TM gives USiS (P4/nmm, #129) (+2.4% biaxial strain in the (001) plane, other dimensions held) a net magnetization of 0.6 μ_B/atom.
rMS-RPBEl predicts that Fe3PdPt2 (P3m1, #156) has a net magnetization of 1.7 μ_B/atom.
HSEsol predicts that Cr3Te2Se2 (C2/m, #12) (spins ferromagnetic) has a net magnetization of 1.4 μ_B/atom.
MS-B86bl predicts that Ca2FeBiO6 (C2/m) (remark: not the ground state) has a net magnetization of 0.3 μ_B/atom.
HSE gives infinite-layer NiSrO2 a net magnetization of 0.0 μ_B/atom.
GGA-PBEsol predicts that Fe5B2Si (I4/mcm, #140) (+2.4% uniaxial strain along [100], other dimensions held) has a net magnetization of 1.0 μ_B/atom. In the lab, unstrained Fe5B2Si (tetragonal Cr5B3-type, I4/mcm) shows a saturation moment per atom of 1.169 μB (powder, 10 K, M(H) magnetisation).
GGA-PBEsol predicts that Cu3CoMg2O6 (Pm, #6) (spins parallel) has a net magnetization of 0.2 μ_B/atom.
GGA-PBEsol predicts that Ni7Fe6Pt (P4/mmm, #123) has a net magnetization of 1.4 μ_B/atom.
MS-PBEl gives FePbGe (P4/mbm) a net magnetization of 0.8 μ_B/atom.
r²SCAN predicts that HfMnCoRh (F-43m) (+0.5% uniaxial strain along [001]) has a net magnetization of 1.3 μ_B/atom.
r²SCAN predicts that Al3Co3MoTa (Pmm2, #25) has a net magnetization of 0.6 μ_B/atom.
r²SCAN gives MnGeSe4 (C2/m) a net magnetization of 0.5 μ_B/atom.
DFT-LDA predicts that VZrHf2N4 (Pmmm, #47) (at 3 GPa) has a net magnetization of 0.0 μ_B/atom.
HSE12s gives Pt2VS6 (P-3m1, #164) (at 8 GPa) a net magnetization of 0.1 μ_B/atom.
PBEsol+SOC gives Sc3Fe2Co6Ni (R-3m) a net magnetization of 0.9 μ_B/atom.
LDA (VWN) predicts that PdEuGe3 (I4mm, #107) has a net magnetization of 1.4 μ_B/atom.
GGA-PBEsol predicts that In2ZnNi9 (P4/mmm, #123) has a net magnetization of 0.2 μ_B/atom.
WC gives GaCuMn2N (P4/mmm, #123) (remark: not the ground state) a net magnetization of 1.1 μ_B/atom.
DFT-LDA predicts that Cu4FeV (Cmmm, #65) has a net magnetization of 0.0 μ_B/atom.
r²SCAN gives Al2Co4MoTa (P4/mmm, #123) (-1.5% biaxial strain in the (001) plane) a net magnetization of 0.6 μ_B/atom.
AM05 predicts that Al2CoNi2FeMn2 (P-4m2, #115) has a net magnetization of 1.1 μ_B/atom.
optB88-vdW predicts that Au5PtCoFe (Pmm2, #25) has a net magnetization of 0.6 μ_B/atom.
MS-B86bl predicts that IrNa2F6 (P-31m, #162) has a net magnetization of 0.1 μ_B/atom.
r²SCAN gives Al3Ni5 (P3m1, #156) a net magnetization of 0.2 μ_B/atom.